Heusler Rh2MnPb was studied in r2SCAN meta-GGA, where its E_form equals -0.3 eV per atom.
Within r²SCAN+rVV10, SrCa2Sb2 in No. 164 is found to have an E_form of -1.2 eV per atom.
Sc3S in No. 63 was studied in r2SCAN meta-GGA, where its E_form equals -1.0 eV per atom.
Within r2SCAN meta-GGA, Cd2ZnS3 in No. 44 is found to have an E_form of -0.9 eV per atom.
Experimentally, ZrS3 (P21/m) has a formation enthalpy of -619.8 kJ/mol (powder, assessed value from Chemical Thermodynamics of Zirconium). Within rev-vdW-DF2, ZrS3 in No. 11 is found to have an E_form of -1.3 eV per atom.
Within r2SCAN meta-GGA, TiGe in No. 62 is found to have an E_form of -0.6 eV per atom.
Experimentally, K3AlF6 (I41/a) has a formation enthalpy of -3358.1 kJ/mol. Within r2SCAN meta-GGA, beta-K3AlF6 is found to have an E_form of -3.4 eV per atom.
Within r2SCAN meta-GGA, Y3CoAl3 in Cmcm is found to have an E_form of -0.4 eV per atom.
Within r²SCAN+U, Ag2ZnMnO4 in No. 13 is found to have an E_form of -1.3 eV per atom.
Ba2Sb2O7 in Imma was studied in r2SCAN meta-GGA, where its E_form equals -2.2 eV per atom.
Within r²SCAN+U, BiMn2O2(PO4) in No. 62 is found to have an E_form of -2.2 eV per atom.
Within r2SCAN meta-GGA, Ba2ZnGeSi2 in No. 69 is found to have an E_form of -0.5 eV per atom.
BaTiN2 in No. 129 was studied in r2SCAN meta-GGA, where its E_form equals -1.5 eV per atom.
Al2VO5 in No. 63 was studied in r²SCAN+rVV10, where its E_form equals -3.1 eV per atom.
La2RuN3 in Immm was studied in r2SCAN meta-GGA, where its E_form equals -1.1 eV per atom.
Te2Br2Cl2 in No. 1 was studied in r²SCAN+rVV10, where its E_form equals -0.5 eV per atom.
AlTiN2 in No. 123 was studied in r2SCAN meta-GGA, where its E_form equals -1.5 eV per atom.
Y3Co in No. 62 (NSP calculation) was studied in r2SCAN meta-GGA, where its E_form equals 0.0 eV per atom.
Within r²SCAN+D4, C6H4P4N2F8 in No. 2 is found to have an E_form of -1.1 eV per atom.
CsHS2O7 in No. 2 was studied in r²SCAN+rVV10, where its E_form equals -1.6 eV per atom.
Within r2SCAN meta-GGA, LiNiSn in No. 194 is found to have an E_form of -0.3 eV per atom.
Er2Os3Ir in No. 194 was studied in r2SCAN meta-GGA, where its E_form equals -0.6 eV per atom.
Within r2SCAN meta-GGA, Ta3O7F in No. 65 is found to have an E_form of -3.2 eV per atom.
Within r²SCAN+U+rVV10, BaCoSiO4 in No. 173 is found to have an E_form of -2.7 eV per atom.
BaBeSiO4 in No. 8 was studied in r2SCAN meta-GGA, where its E_form equals -3.2 eV per atom.
LiScO2 in No. 194 was studied in r2SCAN meta-GGA, where its E_form equals -3.0 eV per atom.
Within r2SCAN meta-GGA, Zn2TeO5 in No. 63 is found to have an E_form of -1.3 eV per atom.
Experimentally, MoN (phase not stated) has a formation enthalpy of -17 kcal/mol. δ3-MoN was studied in r2SCAN meta-GGA, where its E_form equals -0.5 eV per atom.
Within r2SCAN meta-GGA, EuMo2Ge2N in P4/mmm is found to have an E_form of -0.6 eV per atom.
Within r2SCAN meta-GGA, KCo2Se2 in No. 139 (NSP calculation) is found to have an E_form of -0.4 eV per atom.
Ca2SnSe4 in No. 65 was studied in r²SCAN+rVV10, where its E_form equals -1.5 eV per atom.
Ag2HgSiTe2S2 in No. 5 was studied in r2SCAN meta-GGA, where its E_form equals -0.3 eV per atom.